DFT results

trigonal SnMoS2Se2 in P3m1 / optB88-vdW / mean atomic volume 22.3 Å³ per atom
tetragonal CsPbBrCl2 in P4/mmm, under biaxial strain of -3% in the (100) plane / MACE-MPA-0 (machine-learned potential) / mean atomic volume 38.0 Å³ per atom
monoclinic CaMgTe4 in P2_1/c / DFT (PBE) / lowest optical-branch frequency at the BZ center (negative for an imaginary mode) 34.93 cm^-1
rhombohedral PbSnAs2 in R3m / optB86b-vdW / mean atomic volume 33.9 Å³ per atom
cubic BaZrO3 in Pm-3m, started as Amm2 / DFT (PBE) / theoretical band-gap energy 3.17 eV; vs measured: band gap = 4.93 eV (powder, diffuse reflectance)
trigonal ZrSSe in P3m1 / DFT-LDA / incompressibility 39 GPa
InGa2P3 in Imm2, at 8 GPa / PBEsol+D3(BJ) / theoretical band-gap energy 1.24 eV
orthorhombic PdCuSnBi in Pmm2, in the unit cell of AuCuSnBi / DFT (PBE) / average DOS within approximately ±0.2 eV of the Fermi level 0.514 states/eV per atom
MgCd4Zn3O8 in Pm, +2.4% uniaxial strain along [001] / r2SCAN meta-GGA / maximum first-shell bond length around zinc 2.004 Å / strain averaged over the two transverse directions -0.956 %
GaBS2 in P-6m2, +1.2% biaxial strain in the (0001) plane / GLLB-SC / theoretical band-gap energy 2.48 eV
orthorhombic Hg4SeTe2S in Aem2 / SevenNet-0 (machine-learned potential) / mean atomic volume 32.8 Å³ per atom
hexagonal Ca3SSe2 in P-6m2, P-6m2 site ordering, fraction of unlike pairs = 38% / PET-MAD-S 1.6+D3(BJ) (machine-learned potential) / mean atomic volume 24.9 Å³ per atom
SiO2 in P6222 / BLYP+D3(BJ) / heat of formation -2.73 eV atom⁻¹; vs measured: SiO2 (amorphous, glass): formation enthalpy = -903.49 kJ/mol
Ge2Si3C5 in Cm / DFT (PBE) / heat of formation -0.01 eV atom⁻¹
LaGa3 in Pm-3m / LDA+U / incompressibility 73 GPa
rhombohedral K2ClBr in R-3m, -1.5% [11-20] uniaxial strain / HSE06@PBE / theoretical min. direct gap 5.591 eV
beta′-AgZn in Pm-3m, +1% uniaxial strain along [111] / r2SCAN+D3(BJ) / average DOS within approximately ±0.2 eV of the Fermi level 0.240 states/eV per atom / mean magnitude of the group velocity on the Fermi surface 14.58 10⁵ m/s
rhombohedral TiSiC2 in R3m, under biaxial strain of +1% in the (0001) plane / WC (remark: doubtful) / electron band mass 0.77 m_0
Cu in Fm-3m / DFT-LDA / mean atomic volume 10.9 Å³ per atom; vs measured: volume = 11.50 Å³/atom (diffraction)
rhombohedral Mg4ZnO5 in R-3m / SevenNet-l3i5+D3(BJ) (machine-learned potential) / lowest optical-branch frequency at the BZ center (negative for an imaginary mode) 108.2 cm^-1
antiperovskite Ca3SnO in Pm-3m, -1.5% biaxial strain in the (001) plane / DFT (PBE) / mean atomic volume 22.2 Å³ per atom; vs measured: unstrained Ca3SnO (Pm-3m): volume = 22.59 Å³/atom (diffraction)
cubic Ge3N4 (germanium(IV) nitride) in I-43d / PBE+rVV10L / mean atomic volume 11.5 Å³ per atom
hexagonal MoB2 (molybdenum diboride) in P6_3/mmc, under an applied pressure of 8 GPa / DFT (PBEsol) / average DOS within approximately ±0.4 eV of the Fermi level 0.274 states/eV per atom
Ga2InAlP4 in P3m1, P3m1 order with 10% unlike pairs / GFN1-xTB (tight binding) / mean atomic volume 22.9 Å³ per atom